DFT results

monoclinic HgPb$_2$ZnTe$_4$ (No. 12) by r²SCAN => DOS near E$_F$ (about ±0.2 eV) 0.183 states/eV per atom
BaVNiP2 (I-4m2), +1.6% biaxial strain in the (110) plane by mTASK => DOS near E$_F$ (about ±0.2 eV) 0.312 states/eV per atom, spin polarisation of the electronic states near the Fermi level 14.15 %, maximum local spin moment 1.793 μ_B
tetragonal ordered Mg$_{0.5}$Zn$_{0.5}$Zr (No. 123) by WC => DOS near E$_F$ (about ±0.2 eV) 0.910 states/eV per atom
cubic VFe$_3$ (No. 221) by SCAN (remark: doubtful) => DOS near E$_F$ (about ±0.2 eV) 0.948 states/eV per atom, Fermi velocity averaged over the Fermi surface 2.288 10⁵ m/s, spin polarisation of the electronic states near the Fermi level -93.27 %, maximum local spin moment 2.324 μ_B
CdPd5As (P4/mmm) by LDA => DOS near E$_F$ (about ±0.2 eV) 0.380 states/eV per atom
trigonal Nb$_2$CuCS$_2$ (No. 156), -0.5% (11-20) biaxial strain by r2SCAN+SOC => DOS near E$_F$ (about ±0.2 eV) 0.244 states/eV per atom, elastic strain energy 0.744 meV/atom, average in-plane stress (tensile positive) -1.634 GPa
tetragonal NbCu$_3$ (No. 139) by WC => DOS near E$_F$ (about ±0.2 eV) 0.382 states/eV per atom, Fermi velocity averaged over the Fermi surface 4.011 10⁵ m/s
tetragonal CrNi$_2$Ag (No. 123) by N12 => DOS near E$_F$ (about ±0.2 eV) 0.934 states/eV per atom, Fermi velocity averaged over the Fermi surface 3.177 10⁵ m/s
HfPtNiCu (F-43m) by GGA-PBEsol => DOS near E$_F$ (about ±0.2 eV) 0.589 states/eV per atom, Fermi velocity averaged over the Fermi surface 5.187 10⁵ m/s
tetragonal Ti$_3$In (No. 123) by vdW-DF3-opt1 => DOS near E$_F$ (about ±0.2 eV) 1.695 states/eV per atom, Fermi velocity averaged over the Fermi surface 1.927 10⁵ m/s
Ti4N3 (Cmmm), -0.75% uniaxial strain along [010] by GGA-PBEsol => DOS near E$_F$ (about ±0.2 eV) 0.500 states/eV per atom, elastic strain energy 0.664 meV/atom, uniaxial stress (+ tensile, − compressive) -2.674 GPa
hexagonal Pd$_5$In (No. 187), at the lattice parameters of Ag$_5$In by LDA => DOS near E$_F$ (about ±0.2 eV) 1.784 states/eV per atom
delafossite PdCoO$_2$ (No. 166) by GGA-PBEsol => DOS near E$_F$ (about ±0.2 eV) 0.163 states/eV per atom, Fermi velocity averaged over the Fermi surface 5.265 10⁵ m/s, unscreened plasma energy averaged over polarisation directions 3.567 eV, ω$_p$ (basal plane) 4.362 eV, ⟨ρλ⟩ (orientational average) 22.59 10⁻¹⁶ Ω m², ρλ perpendicular to the c-axis 15.12 10⁻¹⁶ Ω m² [experiment: plasma energy = 0.285 eV (along c, at room temperature, from a fit to reflectance spectra, on a single crystal), plasma energy = 4.13 eV (in the basal plane, at 295 K, from the optical conductivity, on a single crystal)]
tetragonal NbNiSi (No. 129) by r²SCAN => DOS near E$_F$ (about ±0.2 eV) 0.785 states/eV per atom, unscreened plasma energy averaged over polarisation directions 4.241 eV, ω$_p$ (basal plane) 3.529 eV, intraband plasma energy for polarisation parallel to the c axis 5.391 eV, ⟨ρλ⟩ (orientational average) 10.03 10⁻¹⁶ Ω m², ρλ perpendicular to the c-axis 13.75 10⁻¹⁶ Ω m²
orthorhombic NbTaWMo (No. 35) by HSE => DOS near E$_F$ (about ±0.2 eV) 0.595 states/eV per atom, Fermi velocity averaged over the Fermi surface 6.712 10⁵ m/s
trigonal Ru$_2$Ni (No. 164) by HISS => DOS near E$_F$ (about ±0.2 eV) 0.879 states/eV per atom, Fermi velocity averaged over the Fermi surface 5.556 10⁵ m/s
orthorhombic Hf$_2$ZrNbN$_4$ (No. 47) by LDA => DOS near E$_F$ (about ±0.2 eV) 0.340 states/eV per atom
Ba2SrZn (P4/mmm) by r²SCAN => DOS near E$_F$ (about ±0.2 eV) 1.148 states/eV per atom, Fermi velocity averaged over the Fermi surface 3.032 10⁵ m/s, unscreened plasma energy averaged over polarisation directions 3.049 eV, ω$_p$ (basal plane) 3.033 eV, intraband plasma energy for polarisation parallel to the c axis 3.079 eV, ⟨ρλ⟩ (orientational average) 20.71 10⁻¹⁶ Ω m²
hexagonal OsB (No. 187) by WC => DOS near E$_F$ (about ±0.2 eV) 0.275 states/eV per atom, Fermi velocity averaged over the Fermi surface 7.252 10⁵ m/s
monoclinic SrLaO$_4$ (No. 8) by HSEsol => DOS near E$_F$ (about ±0.2 eV) 0.484 states/eV per atom
SnPbSi (Imm2) by HSE12s => DOS near E$_F$ (about ±0.2 eV) 0.101 states/eV per atom
orthorhombic CoIrGe$_2$ (No. 31), -2% uniaxial deformation along [010] by HSE (remark: doubtful: it relaxed to a cell whose proportions differ from the given one's by over 8%) => DOS near E$_F$ (about ±0.2 eV) 0.274 states/eV per atom, elastic strain energy 4.228 meV/atom, uniaxial stress (+ tensile, − compressive) -4.622 GPa
cubic CaAg$_5$ (No. 216) by WC => DOS near E$_F$ (about ±0.2 eV) 0.422 states/eV per atom
Mo2BSi (P63/mmc) by GGA-PBEsol => DOS near E$_F$ (about ±0.2 eV) 0.502 states/eV per atom, modulus of rigidity (Hill average) 108.3 GPa, Hill-averaged Young's modulus 282.4 GPa, elastic stiffness coefficient c$_{11}$ 340.4 GPa, elastic stiffness coefficient c$_{12}$ 143.8 GPa, elastic stiffness coefficient c$_{13}$ 224.1 GPa
cubic YTaAl$_4$ (No. 216) by r²SCAN => DOS near E$_F$ (about ±0.2 eV) 0.275 states/eV per atom
orthorhombic Ba$_2$Zn$_3$Ga (No. 25) by optB88-vdW => DOS near E$_F$ (about ±0.2 eV) 0.877 states/eV per atom
monoclinic ordered Sn$_{0.375}$Si$_{0.125}$Ge$_{0.5}$ (No. 8), +1.5% uniaxial deformation along [001] by AM05 => DOS near E$_F$ (about ±0.2 eV) 0.104 states/eV per atom
MgTi2Ta (Cmmm) by r2SCAN+SOC => DOS near E$_F$ (about ±0.2 eV) 1.160 states/eV per atom, Fermi velocity averaged over the Fermi surface 2.387 10⁵ m/s
orthorhombic Pt$_2$AuZn (No. 25), at the lattice parameters of Pt$_2$CuZn by GGA-PBEsol => DOS near E$_F$ (about ±0.2 eV) 0.422 states/eV per atom, Fermi velocity averaged over the Fermi surface 6.100 10⁵ m/s, unscreened plasma energy averaged over polarisation directions 6.042 eV, ⟨ρλ⟩ (orientational average) 10.10 10⁻¹⁶ Ω m²
trigonal Na$_2$PtO$_2$ (No. 164), at the lattice parameters of Na$_2$NiO$_2$ by LDA => DOS near E$_F$ (about ±0.2 eV) 0.795 states/eV per atom
hexagonal AuCd$_5$ (No. 189) by r²SCAN => DOS near E$_F$ (about ±0.2 eV) 0.194 states/eV per atom, unscreened plasma energy averaged over polarisation directions 7.131 eV, ω$_p$ (basal plane) 6.755 eV, intraband plasma energy for polarisation parallel to the c axis 7.830 eV, ⟨ρλ⟩ (orientational average) 14.06 10⁻¹⁶ Ω m², ρλ perpendicular to the c-axis 15.06 10⁻¹⁶ Ω m²
tetragonal YAu$_2$Ga$_2$ (No. 139) by LDA => DOS near E$_F$ (about ±0.2 eV) 0.439 states/eV per atom